DFT results

Within GGA-PBEsol, HfZnNiAl [F-43m] (remark: without LO-TO splitting) is found to have a top zone-centre optical mode of 264 cm-1. Within GGA-PBEsol, SnBi2CaO6 [#146] (uniaxial [11-20] strain of +1%) (remark: without LO-TO splitting) is found to have a top zone-centre optical mode of 592 cm-1. Within MACE-MPA-0 (machine-learned potential), AlB2 [#191] ([0001] axis strained by +1%, remaining dimensions unchanged) (remark: without LO-TO splitting) is found to have a top zone-centre optical mode of 637 cm-1. Measurements on unstrained AlB2 (hexagonal AlB2-type, P6/mmm) find a highest zone-centre phonon of 980 cm⁻¹ (Raman scattering). Within PET-MAD-S 1.6 (machine-learned potential), Hg3AsClI2 [#6] (remark: without LO-TO splitting) is found to have a top zone-centre optical mode of 220 cm-1. cubic antiperovskite SnCa3O (under biaxial strain of +0.75% in the (110) plane) was studied in GGA-PBEsol (remark: without LO-TO splitting), where its top zone-centre optical mode equals 295 cm-1. Sn8Cu2AuAg [#139] was studied in r²SCAN (remark: without LO-TO splitting), where its top zone-centre optical mode equals 147 cm-1. Within GGA-PBEsol, ZnCdTe2 [#26] (remark: without LO-TO splitting) is found to have a top zone-centre optical mode of 179 cm-1. Within PET-OMat-S (machine-learned potential), SiGe [#44] (under biaxial strain of -0.8% in the (001) plane) (remark: without LO-TO splitting) is found to have a top zone-centre optical mode of 446 cm-1. In the lab, Si0.5Ge0.5 (diamond-type random alloy, Fd-3m) shows a highest zone-centre phonon of 490 cm⁻¹ (film, 300 K, Raman scattering). Al6BSb7 [#160] was studied in GGA-PBEsol (remark: without LO-TO splitting), where its top zone-centre optical mode equals 542 cm-1. Within GGA-PBEsol, CuCdLa2 [#123] (in the unit cell of La2AgCu) (remark: without LO-TO splitting) is found to have a top zone-centre optical mode of 123 cm-1. Within GGA-PBEsol, tetragonal GeO2 (sheared by +3% between the [001] and [110] axes) (remark: without LO-TO splitting) is found to have a top zone-centre optical mode of 818 cm-1. As measured, unstrained GeO2 (rutile, P42/mnm) has a highest zone-centre phonon of 870 cm⁻¹ (single crystal, nonpolarized backscattering Raman). Within r²SCAN, hafnon (HfSiO4) (under biaxial strain of -3% in the (001) plane) (remark: without LO-TO splitting) is found to have a top zone-centre optical mode of 1073 cm-1. Experimentally, unstrained HfSiO4 (I41/amd) has a highest zone-centre phonon of 1018 cm⁻¹ (Raman spectroscopy). MgSrSb [#139] (at 2 GPa) was studied in SOGGA (remark: without LO-TO splitting), where its top zone-centre optical mode equals 244 cm-1. PbSrBa [#216] was studied in PET-OMAD-S (machine-learned potential) (remark: without LO-TO splitting), where its top zone-centre optical mode equals 88 cm-1. B8 AlAs was studied in LDA (remark: without LO-TO splitting), where its top zone-centre optical mode equals 397 cm-1. Measurements on AlAs (zinc blende, F-43m) find a highest zone-centre phonon of 363 cm⁻¹ (Raman). NbPd2 [Immm] (at 4 GPa) was studied in GGA-PBEsol (remark: without LO-TO splitting), where its top zone-centre optical mode equals 207 cm-1. Ni3MgS4 [#215] was studied in HSE (remark: without LO-TO splitting), where its top zone-centre optical mode equals 460 cm-1. Within r²SCAN, Nb4W5 [#12] (remark: without LO-TO splitting) is found to have a top zone-centre optical mode of 259 cm-1. In4Sb3Bi [P-43m] (+3% biaxial strain in the (001) plane) was studied in LDA+SOC (remark: without LO-TO splitting), where its top zone-centre optical mode equals 167 cm-1. Within PET-OMat-S (machine-learned potential), AlCaSi [#63] (remark: without LO-TO splitting) is found to have a top zone-centre optical mode of 316 cm-1. Within PET-OMAD-S (machine-learned potential), CrB-type YGe [#63] (under biaxial strain of -0.8% in the (001) plane) (remark: without LO-TO splitting) is found to have a top zone-centre optical mode of 210 cm-1. Within GGA-PBEsol, hexagonal WSi2 (under biaxial strain of -1% in the (10-10) plane) (remark: without LO-TO splitting) is found to have a top zone-centre optical mode of 435 cm-1. As measured, WSi2 (I4/mmm) has a highest zone-centre phonon of 450 cm⁻¹ (film, Raman scattering). Co8Al3C [P422] (on the lattice of W8Al3C) was studied in r²SCAN (remark: without LO-TO splitting), where its top zone-centre optical mode equals 554 cm-1. Sr2SnI6 [C2/m] (+3% biaxial strain in the (001) plane) was studied in r2SCAN+D3(BJ) (remark: without LO-TO splitting), where its top zone-centre optical mode equals 140 cm-1. Within HSE, Al2In2N2PAs [Pmm2] (remark: without LO-TO splitting) is found to have a top zone-centre optical mode of 571 cm-1. BaAlSn [P-6m2] was studied in HSE (remark: without LO-TO splitting), where its top zone-centre optical mode equals 317 cm-1. Within r²SCAN, Bi2Mg4O [#139] (remark: without LO-TO splitting) is found to have a top zone-centre optical mode of 364 cm-1. Within r²SCAN, baddeleyite-type NbNO [#14] (+1.5% equibiaxial strain in (010), other strain components zero) (remark: without LO-TO splitting) is found to have a top zone-centre optical mode of 789 cm-1. Within HSE12s, NiTaSi [#216] (at 15 GPa) (remark: without LO-TO splitting) is found to have a top zone-centre optical mode of 353 cm-1. AlGa3PAs3 [#160] (at 2 GPa) was studied in r²SCAN (remark: without LO-TO splitting), where its top zone-centre optical mode equals 395 cm-1. Within GGA-PBEsol, Y2RuZn [P4/mmm] (remark: without LO-TO splitting) is found to have a top zone-centre optical mode of 199 cm-1. Within GGA-PBEsol, LaIr2Ga2 [I4/mmm] (remark: without LO-TO splitting) is found to have a top zone-centre optical mode of 250 cm-1.